Ac2Lu2Te3S3 [Cm, No. 8] was studied in TASK, where its computed energy gap equals 1.3 eV.

Within DD-r²SCANH, SrH2CaO2BrCl [Cm, No. 8] (on the lattice of SrH2PbO2BrCl) is found to have a computed energy gap of 7.5 eV.

SnPb5Si2 [Amm2] was studied in hybrid DFT (HSE06), where its computed energy gap equals 0.0 eV.

Cu2GeS3 [Imm2] (+1.2% uniaxial strain along [001]) was studied in DFT (r2SCAN), where its computed energy gap equals 0.0 eV. As measured, unstrained Cu2GeS3 (Cc) has a band gap of 1.59 eV (exciton photoluminescence).

Within SCAN, ilmenite-type LiAsO3 is found to have a computed energy gap of 4.4 eV.

Within hybrid DFT (HSE06), 2H-YCuO2 [P63/mmc, No. 194] is found to have a computed energy gap of 3.9 eV. As measured, YCuO2 (phase not stated) has an optical gap of 3.5 eV.

Within evGW0@PBEsol, TlCdBiCl6 [P312, No. 149] is found to have a computed energy gap of 5.4 eV.

Within hybrid DFT (HSE06), delafossite AgInO2 [R-3m] (-1% uniaxial strain along [11-20]) is found to have a computed energy gap of 1.6 eV. Experiment gives unstrained AgInO2 (α, delafossite, R-3m) a band gap of 1.92 eV.

LiSO3F [C2/m] (+1.5% biaxial strain in the (001) plane, other dimensions held) was studied in DD-RSH-CAM, where its computed energy gap equals 12.0 eV.

K2CdZrO4 [I-4, No. 82] (on the lattice of K2CdTiO4) was studied in DD-r²SCANH, where its computed energy gap equals 5.9 eV.

LuCuGa [P63/mmc, No. 194] was studied in HISS+SOC, where its computed energy gap equals 0.0 eV.

W2InSi3 [P4mm, No. 99] was studied in DFT (r2SCAN), where its computed energy gap equals 0.0 eV.

Within HSE12, MoSi2-type Au2Al (+0.5% biaxial strain in the (001) plane) is found to have a computed energy gap of 0.0 eV. As measured, unstrained Au2Al (phase not stated) has a band gap of 0 eV (metallic, no gap).

K2AuCuS2 [C2/m, No. 12] (on the lattice of K2AuCuSe2) was studied in hybrid DFT (HSE06), where its computed energy gap equals 2.4 eV.

MnCo2Ni2 [C2/m, No. 12] was studied in hybrid DFT (HSE06), where its computed energy gap equals 0.0 eV.

Mg5S3SeTe [Imm2] was studied in DFT (LDA), where its computed energy gap equals 1.6 eV.

Within hybrid DFT (HSE06), half-Heusler HfPtPb [F-43m] is found to have a computed energy gap of 1.0 eV.

Within hybrid DFT (HSE06), PbGeTeO6 [P312, No. 149] is found to have a computed energy gap of 3.5 eV.

K4AuBr2Cl [P2/m, No. 10] (on the lattice of Rb4AuBr2Cl) was studied in hybrid DFT (HSE06), where its computed energy gap equals 3.8 eV.

In2O2ClBr [Pmm2, No. 25] was studied in DFT (LDA), where its computed energy gap equals 2.1 eV.

Within DFT-PBEsol, CdZn2SSe2 [Cm, No. 8] is found to have a computed energy gap of 1.0 eV.

Within DD-r²SCANH, GaAl2P3 [I-4m2, No. 119] (+2% biaxial strain in the (001) plane) is found to have a computed energy gap of 2.2 eV.

MgZnO2 [P4/nmm, No. 129] was studied in WC, where its computed energy gap equals 2.0 eV. As measured, Mg0.5Zn0.5O (alloy) has a band gap of 4.5 eV (film).

Ca2Pd4SiGeSb2 [Amm2, No. 38] (on the lattice of Ca2Pd4SiGeAs2) was studied in hybrid DFT (HSE06), where its computed energy gap equals 0.0 eV.

Within DD-r²SCANH, AlGaN2 [P-4m2, No. 115] (2 + 2 superlattice) is found to have a computed energy gap of 4.7 eV.

LiNiP [P4/nmm] (on the lattice of RhNiP) was studied in DFT-PBEsol, where its computed energy gap equals 0.0 eV.

BeCdHgSe3 [Cm, No. 8] was studied in HISS, where its computed energy gap equals 1.8 eV.

Within PBE0, Cs2Pd2PtSe4 [Fmmm, No. 69] (+1.5% biaxial strain in the (010) plane, other dimensions held) is found to have a computed energy gap of 2.5 eV.

Within PBEsol+U+D3(BJ)-ATM, CaLu2S3 [P-3m1] is found to have a computed energy gap of 0.0 eV.

cubic CdO2 [Pa-3, No. 205] (-1.2% biaxial strain in the (110) plane) was studied in r²SCANh+SOC, where its computed energy gap equals 2.8 eV.

Within AM05, Al2Sn2SeS3 [Fmm2] is found to have a computed energy gap of 0.0 eV.

Ba2AgSb [R3m, No. 160] was studied in DFT-PBEsol, where its computed energy gap equals 0.5 eV.